formula, symmetry, case, theory, remark, result, measured
FeCoNi10, C2/m, -, DFT-PBEsol, doubtful: two programs disagree under PBEsol, net moment 0.9 μB/atom, -
In3Al2P5, Cm, "(010) surface, 6.1 Å film", HSEsol, -, calculated smallest direct gap 1.459 eV, "In3Al2P5 (alloy, P63mc): band gap 2.23 eV (nanostructure, 300 K, photoluminescence)"
Y5InTe4, I4/m, -, DFT (r2SCAN), -, lattice constant a 9.804 Å; lattice constant c 6.175 Å; density 5.985 g/cm³; mean distance to the nearest neighbour 3.041 Å; shortest distance between two atoms 2.992 Å, -
luzonite Cu3AsS4, -, "In on the As site (In_As), substitution level 1/4", rev-vdW-DF2, -, density of states within about 0.4 eV of the Fermi level 0.403 states/eV per atom, -
Mg2LaZn4, I4/mmm, -, SevenNet-l3i5 (machine-learned potential), -, volume 20 Å³/atom, -
FePdNi, I4mm, "(1 0 0) slab, 6.5 Å thick film", DFT (r2SCAN), -, net moment 1.4 μB/atom, -
Ti5Pd, Cmmm, -, PBEsol+SOC, -, density of states within about 0.4 eV of the Fermi level 1.484 states/eV per atom, -
MnCo2CuN, P2/m, "Ag substituting for Cu, 1 in 6", DFT (r2SCAN), doubtful, substitution energy 0.2 eV, -